compound, space group, system, functional, remark, result, measured
orthorhombic ScB3N4, "Imm2, No. 44", P = 3 GPa, rev-vdW-DF2, -, V/N 8.4 Å^3/atom, -
CaF2-type Al2Pt, -, (001) in-plane biaxial strain of -1%, RPBE, -, density of electronic states g(E) within roughly 0.2 eV on either side of the Fermi level 0.402 states/eV per atom; average Fermi velocity 9.788 10⁵ m/s; strain energy 1.365 meV per atom; avg. in-plane stress (+ = tension) -1.345 GPa, -
trigonal ZnHgCdTe3, "P3m1, No. 156", -, revPBE, -, V/N 35.3 Å^3/atom, -
WC-type HfS, -, -, DFT (LDA), -, G_Hill 109.2 GPa; VRH Young's modulus 272.9 GPa; second-order elastic constant C11 271.2 GPa; second-order elastic constant C12 114.0 GPa; second-order elastic constant C13 135.9 GPa; second-order elastic constant C33 339.7 GPa, -
cubic Hf2SrBaO6, "Fm-3m, No. 225", (111) in-plane biaxial strain of +0.5%, HSE06@PBE, -, calculated band gap 5.31 eV, -
orthorhombic Ni2RhHoGe2, "Cmmm, No. 65", -, DFT (PBE), -, cell length a 5.251 Å; length of lattice vector b 9.419 Å; c-axis lattice parameter 3.778 Å, -
cubic SnNF, "F-43m, No. 216", -, DFT (r2SCAN), -, enthalpy of formation -0.87 eV/atom, -
tetragonal MnO2, "P4_2nm, No. 102", -, DFT (PBE), -, largest on-site spin moment 2.241 μB, "MnO2 (rutile, P42/mnm): ordered moment 2.34 μB (for Mn, neutron scattering)"
cubic ScB12, -, -, RPBE, -, density of electronic states g(E) within roughly 0.4 eV on either side of the Fermi level 0.081 states/eV per atom, -
B1 BaSe, -, "ε_[111] = +3.6%, uniaxial", DFT (r2SCAN), without LO-TO splitting, highest phonon wavenumber at q = 0 (without LO–TO splitting) 105 cm^-1, unstrained BaSe (Fm-3m): highest zone-centre phonon 100 cm⁻¹ (infrared reflection TO mode)
BiSbSTe2, -, "2D sheet, strained -0.5% along both in-plane axes", TPSS, -, calculated min. direct gap 1.133 eV, -
CoNiTe2, P-3m1, at 5 GPa, DFT (PBE), -, cell length a 3.920 Å; c-axis lattice parameter 5.208 Å; ρ 8.934 g/cm^3; average distance from each atom to its closest neighbor 2.590 Å; min. Ni–1NN distance 2.604 Å; maximum first-shell Ni–neighbour separation r_max 2.638 Å, -
trigonal Ti3Sr2BaO9, "P-3m1, No. 164", (0001) in-plane biaxial strain of +0.5%, DFT (r2SCAN), -, strain energy 0.611 meV per atom; avg. in-plane stress (+ = tension) 1.927 GPa, -
trigonal In4TeSeS2, "P3m1, No. 156", -, PET-MAD-S 1.6+D3(BJ) (machine-learned potential), -, V/N 29.2 Å^3/atom, -
rhombohedral NiPtCu2, "R3m, No. 160", -, DFT (PBEsol), -, "directionally averaged resistivity–mean free path product 7.283 10⁻¹⁶ Ω m²; in-plane ρλ product 6.444 10⁻¹⁶ Ω m²; bulk resistivity × MFP, c direction 9.851 10⁻¹⁶ Ω m²", -
trigonal SnSi2Ge3, "P3m1, No. 156", (11-20) in-plane biaxial strain of -0.8%, GFN1-xTB (tight binding), -, strain energy 1.222 meV per atom; avg. in-plane stress (+ = tension) -0.963 GPa, -
ordered ZrSe1.5Te0.5, -, 2D sheet, DFT (PBE), -, E_vac − E_VBM 5.66 eV, -
fluorite-type CoSi2, -, (001) in-plane biaxial strain of -0.75%, DFT (PBE), -, V/N 12.8 Å^3/atom, unstrained CoSi2 (Fm-3m): volume 12.87 Å³/atom (diffraction)
trigonal TiS2, "P-3m1, No. 164", "ε_biax = +3% in the (0001) plane, all other strains zero", r2SCAN+rVV10, -, strain energy 18.12 meV per atom; avg. in-plane stress (+ = tension) 5.079 GPa, -
orthorhombic ordered Ta0.5Nb0.5O2, "Cmmm, No. 65", -, DFT (r2SCAN), -, density of electronic states g(E) within roughly 0.2 eV on either side of the Fermi level 0.453 states/eV per atom, -
rhombohedral SnPbSe2, "R-3m, No. 166", -, DFT (PBE), -, lowest ω_opt(Γ) (< 0 if imaginary) 17.27 cm^-1, -
moissanite-6H (SiC), -, (11-20) in-plane biaxial strain of -2.4%, DFT (PBEsol), -, electron band mass 0.42 mₑ, "unstrained SiC (6H, P63mc): electron mass 0.69 m_e"
SnSe, -, "2D sheet, strained +2% along both in-plane axes", DFT (PBEsol), doubtful, maximum first-shell Sn–neighbour separation r_max 3.202 Å, -
theta-Al2O3, "C2/m, No. 12", "ε_[010] = +1.6%, uniaxial", DFT (LDA), -, cell length a 11.63 Å; length of lattice vector b 2.946 Å; c-axis lattice parameter 5.601 Å; ρ 3.642 g/cm^3; average distance from each atom to its closest neighbor 1.781 Å; min. O–1NN distance 1.753 Å, "Al2O3 (C2/m): a = 11.86, c = 5.63 Å (powder, X-ray diffraction, on the paper's own axes); unstrained Al2O3 (θ, monoclinic, C2/m): density 3.56 g/cm³"